r2SCAN gives trigonal AlIn2As2Sb in No. 156 (at 2 GPa) a volume change of -3.324 %.
PBE gives γ-TeO2 in P212121 (-1% biaxial strain in the (100) plane) a V/N of 16.5 Å3/atom. When unstrained TeO2 (P212121) is measured, the volume is 15.23 Å³/atom (diffraction).